Crystal & Space group & Case & Functional & Result & observed \\
\hline
CuGaOS & P3m1 & (11-20) facet, 5.2 Å thick & DFT-PBEsol & specific surface energy 0.24 J m-2 & - \\
NbO5Ta & P2_1/m & (010) facet, 3.8 Å thick & DFT-r2SCAN & electron affinity χ 3.92 eV & - \\
hafnium oxide & P4_2/nmc & (100) facet, 9.0 Å thick & revTPSS & computed smallest valence-to-conduction band gap at the same k-point 3.442 eV & bulk HfO2 (phase not stated): smallest direct gap 5.9 eV \\
Mg7O8Zn & Cmmm & neutral missing Mg atom (V_Mg) (site 3 of 4), cell size N_atoms = 64 & WC & total magnetization of the cell 1.984 Bohr magnetons; largest local spin magnetic moment μ_spin 0.230 Bohr magnetons & - \\
LaAlO3 & Imma & - & DFT-PBE & formation energy -3.32 eV/atom & La2Al2O6 (R-3c): formation enthalpy -3588 kJ/mol (298 K) \\
wurtzite aluminum nitride & P6_3mc & (11-20) facet, 6.3 Å thick & DFT-PBE & average distance from each atom to its closest neighbor 1.828 angstrom; film thickness measured between the outermost atomic centers 4.675 angstrom; minimum nearest-neighbour distance 1.796 angstrom & - \\
zinc-blende indium phosphide & F-43m & (110) facet, 16.6 Å thick & DFT-PBE & IP 5.17 eV & ionisation energy 5.85 eV ((110) face, photoemission) \\
D019 SnTi3 & P6_3/mmc & (0001) facet, 9.5 Å thick & DFT-PBE & computed VBM–CBM gap 0.00 eV & - \\
AsN3Nb4 & C2 & - & PET-MAD-S 1.6 (machine-learned potential) & G_VRH 138.9 GPa; Hill-averaged Young's modulus 350.4 GPa; highest Gamma-point phonon wavenumber of the calculated cell 515.3 cm⁻¹; alloy formation enthalpy from the I41md parent compounds NbN and NbAs 387.1 meV per atom; Poisson's ratio from the Hill-averaged bulk and shear moduli 0.261; isotropic aggregate V_P 7.329 km/s & - \\
MoS2Te2V & P-6m2 & - & PBE+D3(BJ) & mean density of states in a window of roughly ±0.4 eV centred on E_F 0.474 states/eV per atom; spin polarization near the Fermi level -19.77 %; largest local spin magnetic moment μ_spin 0.684 Bohr magnetons & - \\
As4Ga3In & R3m & - & DFT-PBE & computed energy of the lowest unoccupied state relative to the highest occupied state 0.000 eV & - \\
HfPt2S6 & P-31m & sheet, 1 layer & PBE+D3(BJ) & IP 6.16 eV & - \\
IrSi2 & Fm-3m & (111) facet, 13.1 Å thick & DFT-PBEsol & mean density of states in a window of roughly ±0.2 eV centred on E_F 0.459 states/eV per atom & - \\
MoTaW2 & Cmm2 & (010) facet, 4.5 Å thick & DFT-PBEsol & mean density of states in a window of roughly ±0.2 eV centred on E_F 1.024 states/eV per atom & - \\
FeB-type hafnium monosilicide & - & (100) facet, 10.3 Å thick & DFT-PBEsol & specific surface energy 2.69 J m-2 & - \\
O6Pb2VY & Amm2 & (010) facet, 6.2 Å thick & vdW-DF & IP 4.99 eV & - \\